Computed values

RhPd2 (space group P-3m1, no. 164); DFT (PBE); DOS near EF (about ±0.4 eV) 1.765 states/eV per atom
B4N3P (space group R-3m), sheet, 1 layer; PBE+D3 (remark: doubtful); E_vac − E_CBM 2.72 eV
ordered Sc0.75Al0.25N (100) (space group I4/mmm, no. 139), 6.6 Å film; PET-OMat-S (machine-learned potential); surface formation energy 1.08 J m-2
Hf4CNS2 (space group P-3m1, no. 164), V_N^{0} defect, 32-atom cell, from the pure elements; SevenNet-l3i5 (machine-learned potential); formation energy E_f 3.10 eV
crocoite (lead chromate), (001) face, 10.4 Å film; DFT (PBEsol) (remark: doubtful); surface formation energy 0.21 J m-2
monoclinic Li2MnO3, Mn_Li^{0} defect (site 2 of 3), 36-atom cell; r2SCAN meta-GGA; computed largest gap near EF 0.967 eV; computed gap between the highest occupied and lowest unoccupied levels 0.000 eV; vs experiment: undoped Li2MnO3 (C2/m): band gap 2.17 eV (powder, diffuse reflectance)
SnSi4GeN8 (space group Pm, no. 6); r2SCAN meta-GGA; mean Ge–neighbor distance (4 nearest neighbors) 1.863 Å; mean Si–neighbor distance (4 nearest neighbors) 1.746 Å
InAl2As2Sb (space group Imm2, no. 44); PET-OMat-S+D3(BJ) (machine-learned potential); formation energy from the elements -0.21 eV per atom
BaTaO3 (space group Pm-3m, no. 221), V_Ta^{0} defect, 35-atom cell; DFT (PBEsol); average displacement of first-nearest-neighbor atoms away from the defect site 0.188 Å; greatest distance moved by any host atom 0.244 Å
monoclinic HfO2 (space group P21/c), (001) surface, 5.2 Å film; r2SCAN+D3(BJ); ionisation energy 7.44 eV
InAlO3 (10-10) (space group P63/mmc, no. 194), 8.5 Å film; HSE06 hybrid DFT; computed smallest direct gap 3.046 eV
ordered ZnS0.6Se0.4 (11-20) (space group R3m, no. 160), 3.9 Å film; PBE+D3; ionisation energy 6.09 eV
ordered In0.5Ga0.5N (11-20) (space group R-3m, no. 166), 6.3 Å film; DFT (PBEsol); surface formation energy 1.45 J m-2
V4ON3 (space group Pm-3m, no. 221); r2SCAN meta-GGA; bulk modulus B0 320 GPa
ordered ZnSe0.25S0.75 (space group P-43m, no. 215), Mg_Zn defect, 1 in 16; HSE06@PBE; computed largest gap near EF 3.071 eV; computed gap between the highest occupied and lowest unoccupied levels 3.071 eV
AgFeAs (001) (space group P4/nmm, no. 129), 12.0 Å film; r2SCAN meta-GGA (remark: doubtful: it includes the strain energy of another functional's geometry); surface formation energy 0.83 J m-2
Ti3MoCN (space group C2, no. 5); PET-MAD-S 1.6 (machine-learned potential); average volume per atom 12.6 Å³ per atom
Hf4Co7Ge6 (space group Im-3m), neutral Co vacancy (4-fold site), 34-atom cell; DFT (PBE); DOS near EF (about ±0.4 eV) 0.533 states/eV per atom
ScZnAlO4 (space group R3m, no. 160), In_Zn defect, under -3% of biaxial strain in the (0001) plane (on the ordered crystal's own axes), 1 in 4; DFT (PBEsol) (remark: doubtful); total magnetization of the cell 0.125 μ_B; highest spin magnetic moment among all atomic sites 0.011 μ_B
CsCu2I3 (space group Cmcm, no. 63), V_I^{0} defect (4-fold site), 24-atom cell, from the pure elements; DFT (PBE); formation energy E_f 2.20 eV
ordered TiSi0.5Ge1.5 (100) (space group C2, no. 5), 6.5 Å film; r2SCAN meta-GGA; work function 4.32 eV
PbSi2C3 (space group Imm2), (100) surface, 9.8 Å film; DFT (PBE); computed band gap Eg 0.19 eV
FeB-type YPt (space group Pnma), (010) surface, 6.7 Å film; r2SCAN+rVV10; work function 3.83 eV
LuThAl6 (space group P-6m2, no. 187), C_i^{0} defect, 24-atom cell; r2SCAN meta-GGA; greatest distance moved by any host atom 0.045 Å
Ca2Mn3O8 (space group C2/m); HSE06 hybrid DFT (remark: not the ground state); net spin moment 0.69 Bohr magnetons per atom
Mo4S3Se3Te2 (space group P3m1); PBE+D3(BJ); a 3.275 Å; c 25.45 Å
ordered HgS0.5Se0.5 (space group P3m1, no. 156), Al_Hg defect (next to 1 S and 3 Se), 1 in 16; r2SCAN meta-GGA; computed gap between the highest occupied and lowest unoccupied levels 0.000 eV
Nb3VS4Se4, nanosheet; HSE03; highest spin magnetic moment among all atomic sites 2.027 μ_B
fcc cobalt (001), 15.6 Å film; DFT (PBEsol); work function 4.78 eV; vs experiment: Co (fcc, Fm-3m): work function 5 eV
ordered W0.5Mo0.5Te2 (space group Pmmn, no. 59), nanosheet, 1 layer; DFT-LDA; ionisation energy 5.05 eV
chalcopyrite CuGaS2 (space group I-42d); DFT (PBEsol); formation energy from the elements -0.62 eV per atom
ordered GeSe0.5S0.5, nanosheet; r2SCAN meta-GGA; E_vac − E_CBM 3.09 eV